DFT results

- Ga4P3Sb [Amm2, #38]: DFT (PBEsol) average volume per atom 22.1 A^3/atom
- Ta5Cu [C2/m, #12]: DFT-LDA density of states within about 0.2 eV of the Fermi energy 0.830 states/eV per atom
- chalcopyrite silver aluminium telluride, -0.8% uniaxial strain along [110]: Hartree-Fock calculated minimum direct band gap 8.002 eV [experiment: unstrained AgAlTe2 (I-42d): band gap = 2.27 eV]
- Ta4GaGeC2 [P-6m2, #187]: WC (remark: doubtful: it includes the strain energy of another functional's geometry) formation energy per atom -0.56 eV atom⁻¹
- RbKTl2Ag4Te4 [C2/m, #12]: DFT (PBEsol) (remark: doubtful: the gap is so narrow that the bands may be inverted) CBM effective mass 0.05 m0
- Sc2S3 [Pbcn]: GW (G0W0 from r²SCAN) calculated minimum direct band gap 2.902 eV [experiment: Sc2S3 (Fddd): band gap = 2.78 eV]
- LiNiTe2 [R-3m, #166]: AM05 density of states within about 0.2 eV of the Fermi energy 0.698 states/eV per atom, avg. Fermi velocity vF 4.625 10⁵ m/s
- FeCo2Ga [Fm-3m, #225]: CHGNet 0.3.0 (machine-learned potential) lowest zone-centre optic mode frequency (negative when imaginary) 142.6 cm^-1
- In3GaP3As [Pm], at 6 GPa: HSE06 hybrid DFT (remark: without LO-TO splitting) highest-frequency Γ mode without LO–TO splitting 387 cm^-1
- SrLaZnNbO6 [P1, #1]: r2SCAN meta-GGA (remark: doubtful) S-wave velocity of the polycrystalline material 3.088 km/s, θD^el 440.8 K
- Cd2OTe [I-42d, #122], +3% biaxial strain in the (001) plane, other dimensions held: rMGGAC calculated minimum direct band gap 0.548 eV
- zinc-blende CdTe [F-43m], -0.8% uniaxial strain along [110]: HSE06 hybrid DFT (remark: without LO-TO splitting) highest-frequency Γ mode without LO–TO splitting 137 cm^-1 [experiment: unstrained CdTe (F-43m): highest zone-centre phonon = 141 cm⁻¹ (Raman scattering)]
- ZrSiC2 [P3m1], -1.2% biaxial strain in the (0001) plane: r2SCAN meta-GGA ΔE vs. the undeformed cell 3.052 meV per atom, average in-plane stress (tensile positive) -3.030 GPa
- Sr2MgN6C6O6 [R-3, #148]: MACE-MPA-0 (machine-learned potential) bulk modulus K 72 GPa
- chalcopyrite ZnGeAs2 [I-42d], +2.4% biaxial strain in the (001) plane: DFT (PBEsol) average volume per atom 22.9 A^3/atom [experiment: unstrained ZnGeAs2 (I-42d): volume = 22.40 Å³/atom (diffraction)]
- TaNbRh4Al6 [I4/mmm, #139]: r2SCAN meta-GGA lowest zone-centre optic mode frequency (negative when imaginary) 110.2 cm^-1
- CsRb2ReO4 [I-4, #82], +0.8% biaxial strain in the (001) plane: HSE06 hybrid DFT calculated minimum direct band gap 3.387 eV, ΔE vs. the undeformed cell 0.395 meV per atom, average in-plane stress (tensile positive) 0.342 GPa
- Ni3Al (trinickel aluminide) [Fm-3m, #225]: optPBE-vdW (remark: without LO-TO splitting) highest-frequency Γ mode without LO–TO splitting 309 cm^-1
- Y4ScAlN6 [C2/m, #12]: PET-OMat-S+D3(BJ) (machine-learned potential) arithmetic mean of the Voigt and Reuss shear moduli 110.8 GPa, E_VRH 273.4 GPa, max. Γ phonon freq. (computed cell) 613.0 cm^-1, Poisson's ratio (Hill) 0.233, speed of sound (longitudinal, polycrystalline) 7.649 km/s, S-wave velocity of the polycrystalline material 4.511 km/s
- MgAl2O4 spinel [Fd-3m], +1% uniaxial strain along [110]: r2SCAN meta-GGA lowest zone-centre optic mode frequency (negative when imaginary) 262.3 cm^-1, average ε∞ 2.906, long-wavelength index of refraction (isotropic average) 1.705 [experiment: unstrained MgAl2O4 (Fd-3m): electronic permittivity = 2.96 (square of refractive index); unstrained MgAl2O4 (cubic spinel, Fd-3m): refractive index = 1.72 (ceramic)]
- TiRuAl2 [F-43m, #216], at 12 GPa: MS2 average volume per atom 13.5 A^3/atom
- Sn5SSe4 [I4/mmm, #139]: DFT-LDA calculated Eg 0.00 eV
- SrAuGa3 [I4mm]: r2SCAN meta-GGA ρλ figure of merit for c-axis transport 17.44 10⁻¹⁶ Ω m²
- ZrTiS4Br3Cl [P1, #1]: SevenNet-l3i5+D3(BJ) (machine-learned potential) bulk modulus K 25 GPa
- ScNbO4 [Cmc21]: DFT (PBEsol) lowest zone-centre optic mode frequency (negative when imaginary) 15.97 cm^-1
- Rb3Br2Cl [Cmcm, #63]: DFT (PBEsol) bulk modulus K 14 GPa
- KAcPb2Se4 [I4/mmm]: TASK orientationally averaged effective hole mass (harmonic average) 0.238 m0
- HgBr (mercury(I) bromide) [I4/mmm, #139]: PBEsol+D3 calculated Eg 2.08 eV
- CoTe (cobalt(II) telluride) [P6_3/mmc, #194]: DFT (PBEsol) bulk modulus K 135 GPa
- CdZn4Te5 [P3m1, #156]: r²SCAN+rVV10 average volume per atom 29.4 A^3/atom
- BaSr3SSe3 [Pmmm]: r2SCAN meta-GGA density 4.405 g/cc, average nearest-neighbour interatomic distance 3.130 Å, cell parameter a 4.468 Å, length of lattice vector b 6.309 Å, cell parameter along the c axis 8.949 Å, average distance from Ba to its 6 nearest neighbors 3.200 Å
- KVF2Cl2 [P4/mmm, #123]: r²SCAN-L density of states within about 0.2 eV of the Fermi energy 0.483 states/eV per atom, near-EF spin polarization 100 %, largest local spin magnetic moment μ_spin 1.852 μ_B